DFT results

formula  symmetry  case  theory  remark  result  experiment
Nb2Te (niobium telluride)  P4/nmm  -  r2SCAN+D3(BJ)  -  ΔH_f -0.34 eV/atom  -
AgMnSe2 (silver manganese selenide)  R3m  -  DFT-PBEsol  not the ground state  volume 20.4 Å³ per atom  -
In5AlPSb5  P1  Cd substituting for In (site 2 of 5), 1 in 20  PET-OMAD-S+D3(BJ) (machine-learned potential)  -  substitution energy 0.33 eV  -
V2TiMoS8 (vanadium titanium molybdenum sulfide)  Pmm2  neutral v_S center (next to 2 Ti and 1 V), 24-atom supercell  DFT (LDA)  -  density of states within about 0.4 eV of the Fermi energy 0.530 states/eV per atom; spin polarization near E_F 0.00 %; net spin magnetization integrated over the cell 0.106 μ_B; largest local spin magnetic moment μ_spin 0.041 μ_B  -
GeSi2  Pmna  -  mBJ  doubtful: the k-points may have missed a band edge, or a crossing of bands  calculated width of the largest electronic gap close to E_F 0.996 eV; calculated energy gap between occupied and unoccupied states 0.996 eV  -
Ag2BiO3 (silver bismuth oxide)  Pnn2  Au_Ag center (3-fold site), substituted fraction x = 1/8  DFT (LDA)  doubtful: it includes the strain energy of another functional's geometry  substitution energy 0.65 eV  -
Mg4Zn4S5Te3  P3m1  neutral Zn-on-Te antisite (site 2 of 3), 64-atom cell  hybrid DFT (HSE06)  -  calculated width of the largest electronic gap close to E_F 0.941 eV; calculated energy gap between occupied and unoccupied states 0.941 eV  -
Sc4GaC2Bi  P-6m2  neutral V_Sc center (site 1 of 2), 32-atom supercell  hybrid DFT (HSE06)  -  density of states within about 0.4 eV of the Fermi energy 0.319 states/eV per atom  -
intermetallic La3LuCo2Sn5  Cm  -  HSEsol  -  density of states within about 0.4 eV of the Fermi energy 0.468 states/eV per atom; formation energy referenced to the C2/m phases of Lu4Co2Sn5 and La4Co2Sn5 20.66 meV per atom  -
V4AuC2S  P-6m2  -  SevenNet-0 (machine-learned potential)  without LO-TO splitting  highest optical phonon frequency at Γ 547 cm-1  -
intermetallic Pd8Cu2In  C2/m  -  SevenNet-0 (machine-learned potential)  -  K_0 147 GPa  -
intermetallic Pt7Ag4  C2/m  (001) facet, 13.4 Å slab  HISS  -  electron work function 5.48 eV  -
intermetallic Y8Zn2In  C2/m  (010) facet, 7.7 Å slab  optPBE-vdW  -  density of states within about 0.2 eV of the Fermi energy 1.413 states/eV per atom  -
YAgZrS4  Imma  As substituting for S (next to 1 Ag, 2 Y and 1 Zr), 1 in 16  SCAN+rVV10  doubtful: it includes the strain energy of another functional's geometry  substitution energy 3.15 eV  -
MnNi2S6 (manganese nickel sulfide)  C2/m  -  rVV10  -  calculated energy band gap 0.00 eV  -
ErCo2Ge2 (erbium cobalt germanide)  I4/mmm  -  DFT-PBEsol  -  density of states within about 0.2 eV of the Fermi energy 1.362 states/eV per atom; spin polarization near E_F -61.54 %; largest local spin magnetic moment μ_spin 2.545 μ_B  -
La2Pd4Sb3As  P-4m2  neutral La vacancy, 30-atom cell  DFT (r2SCAN)  -  mean radial shift ⟨Δr⟩ of the defect's first neighbours (negative if inward) 0.008 Å; max. displacement of host atoms 0.129 Å  -
intermetallic Ta5Rh4Pd  P4/mmm  (101) facet, 11.2 Å slab  hybrid DFT (HSE06)  -  density of states within about 0.2 eV of the Fermi energy 0.604 states/eV per atom  -
rubidium iron molybdate  P-3  (10-10) facet, 4.9 Å slab  hybrid DFT (HSE06)  not the ground state  magnetic moment per atom 0.25 μB per atom  -
ZrTeS4  -  Se substituting for S (next to 2 Te and 1 Zr) in a sheet, 1 in 48  DFT (r2SCAN)  doubtful: the cells may differ in a second way, such as a distortion that only some of them made, so their differences needn't come from the stated change  EA 4.75 eV  -
intermetallic RhPdIn2  P4/mmm  -  DFT-PBEsol  -  density of states within about 0.4 eV of the Fermi energy 0.450 states/eV per atom  -
Co2NiPd2Si10 (cobalt nickel palladium silicide)  Immm  -  DFT (r2SCAN)  -  density of states within about 0.4 eV of the Fermi energy 0.190 states/eV per atom; formation energy referenced to the Immm phases of Co2Ni3Si10 and Co2Pd3Si10 7.429 meV per atom  -
tetragonal CsAgCl2  -  -  hybrid DFT (HSE06)  -  volume 32.6 Å³ per atom  CsAgCl2 (Cmcm): volume 29.84 Å³/atom (diffraction)
Ti2Ru3Sb2 (titanium ruthenium antimonide)  R3m  -  DFT-PBEsol  -  m_e* 0.66 mₑ  -
Ba5SrSO5  Cm  -  DFT (r2SCAN)  doubtful  harmonic average of the effective mass of holes over crystal directions 1.298 mₑ  -
Rh2CoAl4  P4/mmm  Ni substituting for Rh (site 1 of 2), 1 in 8  PBEsol+SOC  -  density of states within about 0.4 eV of the Fermi energy 0.466 states/eV per atom; net spin magnetization integrated over the cell 0.568 μ_B; largest local spin magnetic moment μ_spin 0.514 μ_B; maximum absolute site-resolved orbital moment m_orb 0.018 μ_B  -
Mg3Zn4O7 (magnesium zinc oxide)  Imm2  Cl_O center (site 4 of 4), substituted fraction x = 1/14  DFT (r2SCAN)  -  length of lattice vector a 3.286 Å; unit cell dimension b 23.07 Å; lattice constant c 4.606 Å; ⟨d_NN⟩ (dopant site, 4-fold coordination) 2.413 Å; relative variation of the volume per atom 5.617 %  -
In6N5As  P31m  -  PBE0  -  calculated width of the largest electronic gap close to E_F 0.979 eV; calculated energy gap between occupied and unoccupied states 0.979 eV  -
Cd5Se3Te2  R3m  -  DFT (r2SCAN)  -  ΔH_f -0.67 eV/atom  -
intermetallic AgCu9  P4/mmm  (101) facet, 5.1 Å slab  DFT-PBEsol  -  electron work function 4.56 eV  -
SrHN  Cmcm  (010) facet, 12.6 Å slab  hybrid DFT (HSE06)  -  EA 1.16 eV  -
CsCl-type cobalt monosilicide  -  Al_Co center, substituted fraction x = 1/16  WC  -  density of states within about 0.4 eV of the Fermi energy 0.752 states/eV per atom; spin polarization near E_F -19.29 %; net spin magnetization integrated over the cell 3.905 μ_B; largest local spin magnetic moment μ_spin 0.301 μ_B  -